Computed values

Nb5VMo2 [C2, no. 5], uniaxially strained by -1.5% along [100] | DFT-r2SCAN | average volume per atom 16.8 A^3/atom
Rb3RhH6 [Fm-3m], -0.8% uniaxial strain along [110] | DFT-PBEsol (remark: without LO-TO splitting) | highest Γ-point phonon frequency 1940 cm^-1
AlAsSiSe [P3m1] | TASK | calculated E_g^dir 2.858 eV
Ga3Al5Sb8 [R3m, no. 160] | DFT-PBEsol | elastic stiffness coefficient c13 27.78 GPa | elastic stiffness coefficient c33 103.8 GPa | elastic stiffness coefficient c44 26.34 GPa | Hill-averaged Poisson ratio 0.263 | hardness (Vickers, empirical estimate) 4.501 GPa | polycrystalline longitudinal elastic wave velocity v_l 4.430 km/s
PtPdNi4 [F-43m, no. 216], using the MnPdNi4 cell parameters | mBEEF | net spin moment 0.54 μ_B/atom
TaWCo6 [P4/mmm, no. 123] | HSE12s+SOC | calculated band gap 0.00 eV
zinc-blende CdS, uniaxially strained by +0.8% along [111] | DFT (LDA) | average volume per atom 24.1 A^3/atom [measured: unstrained CdS (F-43m): volume = 24.81 Å³/atom (diffraction)]
γ-H4NBr, uniaxially strained by +1.5% along [100] | HSE06+D3 | calculated E_g^dir 5.628 eV | strain energy 0.060 meV/atom | axial stress under uniaxial loading (tensile positive) 0.303 GPa
Ba3In2O6 [I4/mmm, no. 139] | DFT-PBEsol | average volume per atom 17.1 A^3/atom [measured: volume = 17.33 Å³/atom (diffraction)]
SnHgS2 [P3m1, no. 156] | r2SCAN+SOC (remark: doubtful: it relaxed to a cell whose proportions differ from the given one's by over 8%) | electron effective mass m* 0.49 m_e
Li2Ba2SbBi [P-6m2, no. 187] | SG4 (remark: doubtful) | average electronic part of the relative permittivity 12.28 | n_avg (long-wavelength limit, mean over directions) 3.503
ScGa2AlN4 [P3m1] | DFT-PBEsol | static relative permittivity 11.1
CoMo3 [Immm, no. 71], uniaxial strain ∥ [001]: +1%, transverse dimensions constant | DFT-HSE06 | electronic DOS in a window of about ±0.2 eV centered on the Fermi energy 0.525 states/eV per atom | DOS spin polarization near E_F 1.02 % | highest spin magnetic moment among all atomic sites 2.139 Bohr magnetons
Rh | DFT-r2SCAN | B_0 284 GPa [measured: bulk modulus = 275 GPa (fcc)]
defect chalcopyrite CdAl2S4 | DFT-PBEsol | Voigt–Reuss–Hill shear modulus 22.27 GPa | E_VRH 56.54 GPa | elastic stiffness coefficient c11 59.82 GPa | elastic stiffness coefficient c12 27.19 GPa | elastic stiffness coefficient c13 34.40 GPa | elastic stiffness coefficient c33 56.69 GPa
MgCd2Zn5Se8 [P3m1, no. 156] | DFT-r2SCAN | average volume per atom 24.6 A^3/atom
AlBiSbInO6 [R3], at 2 GPa | DFT-PBEsol | lowest zone-center optical phonon frequency (negative if imaginary) 91.36 cm^-1 | average electronic part of the relative permittivity 5.856 | n_avg (long-wavelength limit, mean over directions) 2.420 | birefringence Δn (n_e − n_o) -0.107
Sn2HfGeN4 [Cm, no. 8] | DFT-PBEsol | S-wave velocity of the polycrystalline material 2.581 km/s | Debye temperature (elastic) 345.7 K
Sn2Cd2Se3Te [Pm, no. 6] | DFT-HSE06 | heat of formation -0.41 eV atom⁻¹
Cs2TeCl2Br4 [I4/mmm] | DFT-r2SCAN | S-wave velocity of the polycrystalline material 1.282 km/s | Debye temperature (elastic) 128.4 K
GaSn [P-6m2, no. 187] | MS2 | electronic DOS in a window of about ±0.2 eV centered on the Fermi energy 0.479 states/eV per atom
Lu2Zr2Se7 [Fd-3m, no. 227] | DFT-r2SCAN | calculated E_g^dir 0.392 eV
Sn6SiO8 [F-43m, no. 216] | MACE-MPA-0 (machine-learned potential) (remark: without LO-TO splitting) | highest Γ-point phonon frequency 763 cm^-1
Ba2OsBiO6 [R-3, no. 148], under 1.5 GPa | DFT-HSE06 (remark: not the ground state) | lattice parameter along the a axis 6.005 Å | unit-cell parameter c 14.51 Å | calculated density 8.462 g/cm3 | average nearest-neighbor distance 2.151 Å | min. Bi–1NN distance 2.301 Å | longest Bi–neighbour distance in the first coordination sphere 2.301 Å
Mg2Sn4BiAs3 [Cm] | DFT-PBEsol | mean interatomic distance between arsenic and its 6 nearest neighbouring atoms 2.899 Å | mean interatomic distance between bismuth and its 6 nearest neighbouring atoms 3.139 Å
MgAl2GeO6 [R3, no. 146], using the MgAl2SnO6 cell parameters | DFT-r2SCAN | static relative permittivity 12.6
InAl3Sb4 [I-42m, no. 121], (100) biaxial strain, ε = -1% | DD-r2SCANH | calculated band gap 1.64 eV
CoGe [Pnma] | PBEsol+DMFT | maximum dynamically screened moment of a d shell in the paramagnetic state 0.206 Bohr magnetons | maximum instantaneous local moment of a d shell 1.377 Bohr magnetons | ratio of the quasiparticle effective mass to the band mass 1.429
RbSrSbCl6 [P312] | DFT-HSE06 | lowest zone-center optical phonon frequency (negative if imaginary) 28.66 cm^-1
NbNi2Mg [P4/mmm], on the lattice of NbNi2In | DFT-PBEsol | electronic DOS in a window of about ±0.2 eV centered on the Fermi energy 0.650 states/eV per atom | mean Fermi speed 3.430 10⁵ m/s | unscreened plasma energy averaged over polarisation directions 4.170 eV | Drude plasma frequency for light polarized in the basal plane 4.171 eV | bare c-axis plasma frequency ω_p,c 4.169 eV | ⟨ρλ⟩ (orientational average) 13.22 10⁻¹⁶ Ω m²
CaScCu2Pb2 [P-3m1], +1% biaxial strain in the (0001) plane | DFT-PBEsol (remark: without LO-TO splitting) | highest Γ-point phonon frequency 217 cm^-1
NaMgAuF6 [P312, no. 149] | SCAN (remark: doubtful: a missing or small moment may come from starting with too little spin, or none) | electronic DOS in a window of about ±0.2 eV centered on the Fermi energy 1.104 states/eV per atom